With EAM (force field), we obtain for W2Al in P42/mnm a cell volume per atom of 16.5 Å³ per atom.
Calculations on MgZn2O3 in P3m1 (under 6 GPa) with HSE06@PBE yield a calculated min. direct gap of 3.072 eV. Experimentally, MgZn2O3 (alloy, P63mc) has a band gap of 3.99 eV (film, optical transmission).
Calculations on SnGe4C in P21 with MACE-MPA-0 (machine-learned potential) yield an incompressibility of 69 GPa.
Calculations on AlB5N6 in Cm (-3.6% equibiaxial strain in (100)) with DFT-LDA yield a unit cell dimension a of 14.02 Å, a b-axis lattice constant of 2.521 Å, a c-axis length of 4.146 Å, a ρ_calc of 3.743 g/cm3, a mean NN distance of 1.537 Å and a shortest N–neighbor distance in the first coordination shell of 1.474 Å.
With rev-vdW-DF2, we obtain for Na2PtO2 in Immm (+0.5% [001] uniaxial strain) a cell volume per atom of 13.9 Å³ per atom. In the lab, unstrained Na2PtO2 (Immm) shows a volume of 13.71 Å³/atom (diffraction).
With SevenNet-l3i5 (machine-learned potential), we obtain for YAlPb in Cmcm (remark: doubtful: it relaxed to a cell whose proportions differ from the given one's by over 8%) a cell volume per atom of 25.7 Å³ per atom.
With SevenNet-0 (machine-learned potential), we obtain for Pb2Pd3Ge in R-3m a lowest optical phonon frequency at Γ (imaginary shown as negative) of -34.80 cm-1.
Calculations on Al2TaNbO8 in Cm (-1.2% equibiaxial strain in (010)) with HSE06@PBE yield a calculated min. direct gap of 5.944 eV.